ordered SrMgZn0.5Hg1.5Si2 (Cm)
functional: PET-OMat-S (machine-learned potential)
remark: without LO-TO splitting
ω_max(Γ): 288 1/cm

Co3ZrV2 (P4/mmm)
functional: HSEsol
density of states N(E) averaged over approximately EF ± 0.2 eV: 0.385 states/eV per atom
spin polarisation in the vicinity of the Fermi level: 21.27 %
largest atomic spin magnetic moment: 1.805 Bohr magnetons

Ti2Ta5 (I4/mmm)
functional: PET-OMAD-S (machine-learned potential)
Voigt–Reuss–Hill shear modulus: 24.47 GPa
E_VRH: 69.61 GPa
C11: 177.4 GPa
C12: 135.7 GPa
C13: 133.7 GPa
C33: 180.7 GPa

Ba2Pt3CuSn4 (P-4m2), at 0.5 GPa
functional: HSE06
calculated band gap: 0.00 eV

HfSrGe2O6 (F-43m), lattice fixed to that of SrHfPb2O6
functional: LDA
calculated lowest direct bandgap: 1.933 eV

Zr2La2O7 (C2/m), -1.5% (001) biaxial strain
functional: HSE06
volume: 18.0 Å³ per atom
lab value: unstrained Zr2La2O7 (Fd-3m): volume = 14.35 Å³/atom (diffraction)

CdGa2 (I4/mmm)
functional: r²SCAN
C44: 5.83 GPa
Poisson's ratio (Voigt–Reuss–Hill average): 0.443
polycrystalline longitudinal elastic wave velocity vl: 3.016 km s⁻¹
transverse elastic wave velocity in the polycrystal: 0.963 km s⁻¹
Debye temperature from elastic constants: 121.6 K

Y4SnS7 (P-3m1)
functional: optPBE-vdW
formation enthalpy: -1.94 eV/atom

ordered GaP0.8As0.2 (R-3m), lattice fixed to that of In5P4As
functional: r²SCAN
mean NN distance: 2.549 Å
Ga-site bond length averaged over the 6 nearest neighbours: 2.805 Å

ordered TiNi2Al0.5Ga0.5 (P4/mmm)
functional: PET-OMat-S (machine-learned potential)
minimum optical phonon frequency ω_min at the Γ point (imaginary modes negative): 96.66 1/cm

Cd2HgZnS4 (R3m)
functional: MACE-MPA-0 (machine-learned potential)
bulk modulus B0: 53 GPa

MgMoN2 (P63/mmc), +4.5% shear strain between [11-20] and [0001]
functional: mTASK
median optical excitation energy: 5.399 eV

MnAg2SiSSe3 (Cm)
functional: MACE-MPA-0 (machine-learned potential)
minimum optical phonon frequency ω_min at the Γ point (imaginary modes negative): 40.23 1/cm

A-type Y2O3 (P-3m1), -3% uniaxial strain along [11-20]
functional: HSE06
electron effective mass m*: 0.78 m_e

AuRuTaMg (F-43m)
functional: MACE-MPA-0 (machine-learned potential)
minimum optical phonon frequency ω_min at the Γ point (imaginary modes negative): 104.1 1/cm

CsIF6 (R-3)
functional: HSE06
unit-cell parameter a: 8.160 Å
lattice constant c: 8.445 Å
crystal density: 3.824 g/cc

GaNiW6 (Pm-3)
functional: HSE06
remark: doubtful: it includes the strain energy of another functional's geometry
formation enthalpy: 0.15 eV/atom

CoCr3 (Pm-3n)
functional: OFR2
magnetic moment: 0.49 μB/atom

KO (Cmce), -1.5% axial strain in the [100] direction
functional: mBJ
remark: doubtful
hole eff. mass (directional harmonic avg.): 7.569 m_e

BN (P-6m2)
functional: HSE06+BSE
EB of the lowest-lying direct exciton: 0.655 eV
lowest optically allowed excitonic transition energy: 5.144 eV
index of refraction n at a wavelength of 589 nm accounting for electron-hole attraction: 2.181
lab value: BN (4-coordinated): refractive index = 2.117 (at 589 nm); BN (hexagonal, P63/mmc): exciton binding energy = 130 meV

AlMnSc (Imma)
functional: PBEsol
unit-cell parameter a: 4.967 Å
lattice constant b: 5.250 Å
lattice constant c: 7.246 Å
crystal density: 4.460 g/cc
mean NN distance: 2.659 Å

AuAg2RbS2 (C2/c)
functional: PBEsol
volume: 27.4 Å³ per atom

Mo2SnSe4Te2 (Cm)
functional: optB88-vdW
density of states N(E) averaged over approximately EF ± 0.2 eV: 0.331 states/eV per atom

AlZn2Au4 (I4/mmm), (001) plane strained biaxially by +2.4%, remaining dimensions unchanged
functional: r²SCAN
density of states N(E) averaged over approximately EF ± 0.2 eV: 0.281 states/eV per atom
average in-plane stress (σxx + σyy)/2 (tensile > 0): 5.535 GPa

ordered PbSnMg0.5Cd0.5S3 (C2)
functional: HSE06
calculated band gap: 0.91 eV

CoMoWTi (Imm2), -0.5% axial strain in the [010] direction
functional: HSE06
remark: doubtful
strain energy per atom: 0.336 meV per atom
stress along the uniaxial loading direction (positive for tension): -1.298 GPa

AlNaSiO4 (C2)
functional: LDA
hole eff. mass (directional harmonic avg.): 7.672 m_e

NiCaN (P4/mmm)
functional: LDA
density of states N(E) averaged over approximately EF ± 0.2 eV: 0.489 states/eV per atom
avg. Fermi velocity vF: 4.653 10⁵ m/s

CuKRbAs (P21/m)
functional: PET-OMat-S (machine-learned potential)
remark: without LO-TO splitting
ω_max(Γ): 261 1/cm

LiS (I4/mmm)
functional: HSE06
crystal density: 1.565 g/cc
mean NN distance: 2.270 Å
unit-cell parameter a: 4.435 Å
lattice constant c: 8.416 Å
first-shell ⟨d⟩ at the S site: 2.079 Å

La2MnIr3As4 (P-4m2)
functional: SevenNet-0 (machine-learned potential)
formation enthalpy: -0.77 eV/atom

SrCd2Pt (Cmcm)
functional: PBEsol
remark: without LO-TO splitting
ω_max(Γ): 149 1/cm